When Ga2SbP (P-4m2) is calculated with HSE, the theoretical bandgap energy is 0.88 eV.

When CaMgSi (P4/nmm) is calculated with r²SCAN, the theoretical bandgap energy is 0.23 eV. Measurements on CaMgSi (Pnma) find a band gap of 0.26 eV (photoemission).

We ran r2SCAN+D3(BJ)-ATM+SOC on RbKCsRhH₆ (P3m1) and found that its theoretical bandgap energy is 1.89 eV.

We ran DD-r2SCANH on Mg₂Zn₃O₅ (I-4m2) (-3% biaxial strain in the (001) plane, other dimensions held) and found that its theoretical bandgap energy is 4.32 eV. Experimentally, Zn0.6Mg0.4O (alloy, wurtzite, P63mc) has an optical gap of 4.35 eV (film, 298 K, direct-gap plot, excitonic edge, barrier layer, optical transmittance).

When B₇NP₆ (I-4m2) is calculated with B3PW91, the theoretical bandgap energy is 1.80 eV.

When diamond (carbon) (-1.2% uniaxial strain along [111]) is calculated with rev-vdW-DF2, the theoretical bandgap energy is 4.49 eV. Measurements on unstrained C (diamond, Fd-3m) find a band gap of 5.5 eV (bulk).

We ran BEEF-vdW on W2IrNi (Pmm2) and found that its theoretical bandgap energy is 0.00 eV.

We ran HSE on Mg₂CdZnSeS₃ (Pm) and found that its theoretical bandgap energy is 3.01 eV.

When Cs₂K₂Cd₂Te₃Se (C2) is calculated with optB88-vdW, the theoretical bandgap energy is 0.62 eV.

We ran WC on thallium tantalum selenide (Tl₃TaSe₄) (I-43m) (on the lattice of Tl3TaS4) and found that its theoretical bandgap energy is 1.61 eV.

We ran DD-PBE0 on YGa₂AlN₄ (Pmm2) and found that its theoretical bandgap energy is 2.88 eV.

When FePt2Ni (P4/mmm) (-0.75% uniaxial strain along [001]) is calculated with r²SCAN, the theoretical bandgap energy is 0.00 eV.